Calculated properties

HSE run on KYIn2Br6 (R3) finished: calculated Eg (direct) = 4.346 eV, harmonic mean of the directional hole effective masses = 1.715 m0, Voigt–Reuss–Hill shear modulus = 3.24 GPa, Young's modulus (Voigt–Reuss–Hill average) = 8.89 GPa, second-order elastic constant C11 = 18.78 GPa, second-order elastic constant C12 = 14.00 GPa
HSE run on AgBaFSe (P4/nmm, #129), +3% axial strain along [100] at fixed cross-section finished: calculated Eg (direct) = 2.086 eV, ΔE vs. the undeformed cell = 5.660 meV/atom, uniaxial normal stress (compression negative) = 2.594 GPa
HSE run on copper(I) gallium oxide (CuGaO2) (Pna21, #33) finished: calculated Eg (direct) = 1.318 eV [measured: band gap 1.47 eV (powder, diffuse reflectance absorption edge)]
HSE run on CaMgS2 (R-3m, #166) finished: calculated Eg (direct) = 4.832 eV